Compound, Symmetry, Case, Functional, Remark, Result, experimental value
Ba2PdAu6Si, R-3m, "neutral Ba vacancy, 30-atom cell, from the pure elements", PET-OMAD-S (machine-learned potential), -, formation energy 3.28 eV, -
TiV₂, "I4/mmm, #139", "(110) surface, t_film = 10.7 Å", r²SCAN+D3(BJ)-ATM, -, computed electronic band gap 0.00 eV, -
TiVO₄, "C222₁, #20", "(110) surface, t_film = 13.8 Å", SevenNet-0 (machine-learned potential), -, E_surf 0.63 J/m2, -
BiSBr, "P2₁/m, #11", "two-dimensional (2D) nanosheet, thickness 1 layer", HISS, -, computed electronic band gap 2.61 eV, bulk BiSBr (Pnma): band gap = 1.95 eV (experimental value quoted from Springer Materials)
Sc₂AlSi₂, "C2/m, #12", -, HSE, -, density of electronic states g(E) within roughly 0.4 eV on either side of the Fermi level 0.354 states/eV per atom, -
body-centered tetragonal Pa, -, "Zr(Pa) center, 1 of 32 replaced", r²SCAN, -, density of electronic states g(E) within roughly 0.4 eV on either side of the Fermi level 2.020 states/eV per atom, -
CaMg₄Au₂, "P4₂/mnm, #136", "(001) surface, t_film = 11.1 Å", r²SCAN+SOC, doubtful, density of electronic states g(E) within roughly 0.2 eV on either side of the Fermi level 0.424 states/eV per atom, -
HfZrMoIr, "F-43m, #216", "Hf(Ir)× center, 32-atom supercell, referenced to the pure elements", HSE, doubtful: it includes the strain energy of another functional's geometry, formation energy 2.54 eV, -
Al2Ge2O7, P21/c, "(010) surface, 14.4 Å film", TASK, -, EA 3.08 eV, -
ordered In₀.₅Al₀.₅As₀.₅Sb₀.₅, "R3m, #160", "Sn(Sb) center (next to 1 Al and 3 In), 1 of 8 replaced", r²SCAN, -, unit-cell edge length a 4.311 Å; cell parameter along the c axis 42.99 Å; average bond length at the dopant site (4 nearest neighbors) 2.714 Å; lattice volume change on a per-atom basis -0.233 %, -
PdAuSnSb, "P3m1, #156", "(11-20) surface, t_film = 6.3 Å", HSE, doubtful: it includes the strain energy of another functional's geometry, E_surf 0.79 J/m2, -
Ta₃Mo₄, "I4/mmm, #139", -, EAM (force field), -, Hill shear modulus 92.52 GPa; Young's modulus (Voigt–Reuss–Hill average) 244.1 GPa; C11 330.9 GPa; C12 171.4 GPa; C13 170.4 GPa; C33 337.7 GPa, -
NbVO₅, "P4/nmm, #129", "(100) surface, t_film = 16.9 Å", HSE, -, EA 5.37 eV, -
Ca4AlSn3, C2/c, "Sc substituting for Ca, 1 in 16", LDA, doubtful: it includes the strain energy of another functional's geometry, substitution energy E_sub 0.53 eV, -
NaCu₄S₄, "P-3m1, #164", "I(S) center (next to 4 Cu), 25% I-doped", r²SCAN+rVV10, -, density of electronic states g(E) within roughly 0.4 eV on either side of the Fermi level 0.343 states/eV per atom, -
YNi₂Cu₄, -, "film with its surfaces parallel to the (101) planes, slab thickness of about 8 Å, surface indexed in the ordered cell", HSE03, -, computed electronic band gap 0.00 eV, -
LiO, "P-6m2, #187", "(11-20) surface, t_film = 4.7 Å", GGA-PBEsol, -, computed electronic band gap 1.03 eV, "bulk LiO (P63/mmc): optical gap = 3.0 eV (powder, 295 K, UV/Vis diffuse reflectance)"
Y3AlC3, Pmma, "Cd substituting for Al, 1 in 4", r²SCAN+SOC, doubtful: it includes the strain energy of another functional's geometry, substitution energy E_sub 0.64 eV, -
TiSn2, Fddd, "(010) surface, 7.3 Å film", GAM, doubtful: it includes the strain energy of another functional's geometry, E_surf 1.07 J/m2, -
RuIr, "P-6m2, #187", "(11-20) surface, t_film = 5.4 Å", HSE, -, density of electronic states g(E) within roughly 0.2 eV on either side of the Fermi level 0.835 states/eV per atom, -
SrCaPd2Ag2, Imm2, -, GAM, -, "density of electronic states g(E) within roughly 0.4 eV on either side of the Fermi level 0.366 states/eV per atom; E_mix (ref. CaPdAg and SrPdAg, both Imma) 1.631 meV atom⁻¹", -
MoIr₃Co₂, "P-1, #2", -, GGA-PBEsol, -, unit-cell edge length a 2.677 Å; cell length b 4.542 Å; cell parameter along the c axis 7.005 Å; density 16.69 g cm⁻³; average nearest-neighbor distance 2.600 Å; average distance between Mo and its 12 nearest neighbours 2.622 Å, -
Ba3NbFe2O9, P-3m1, -, GGA-PBEsol, -, incompressibility 160 GPa, -
Mg₄Au₂In, "R-3m, #166", "Mgᵢ× center, simulation box of 28 atoms", GGA-PBEsol, -, density of electronic states g(E) within roughly 0.4 eV on either side of the Fermi level 0.314 states/eV per atom, -
YPdZnGe₂, "I-4m2, #119", "Sb(Ge) center, 1 of 10 replaced", BEEF-vdW, doubtful, substitution energy E_sub 0.63 eV, -
KScSeTe, "R3m, #160", "(11-20) surface, t_film = 4.1 Å", HLE17, -, EA 3.82 eV, -
In4GaAl3P8, Pm, "neutral Al vacancy (site 1 of 3), 32-atom cell, from the pure elements", MACE-MPA-0 (machine-learned potential), -, formation energy 3.38 eV, -
ordered AlP₀.₅As₀.₅, "I-42d, #122", "(110) surface, t_film = 9.8 Å", r²SCAN+D3(BJ)-ATM, doubtful: it includes the strain energy of another functional's geometry, E_surf 1.06 J/m2, -
wolframite InTaO₄, -, "(001) surface, t_film = 5.2 Å", HSEsol, -, computed electronic band gap 4.39 eV, -
CoNi, "P-6m2, #187", "(11-20) surface, t_film = 7.4 Å", GGA-PBEsol, -, average nearest-neighbor distance 2.371 Å; extent of the slab's atomic coordinates along the surface normal 5.988 Å; minimum distance between any two atoms 2.356 Å, -
Hf2PtAu, -, "(001) film, about 13 Å thick (on the ordered crystal's own axes), with Ti for the outermost Hf", HSE, -, density of electronic states g(E) within roughly 0.2 eV on either side of the Fermi level 0.461 states/eV per atom; spin polarization ratio near the Fermi energy -0.34 %; largest local magnetic moment (spin contribution) 1.007 μB, -
Ti₃Hf₂C₂N₃, "Imm2, #44", "Hf(Ti)× center (site 1 of 3), simulation box of 50 atoms", GGA-PBEsol, -, density of electronic states g(E) within roughly 0.4 eV on either side of the Fermi level 0.328 states/eV per atom, -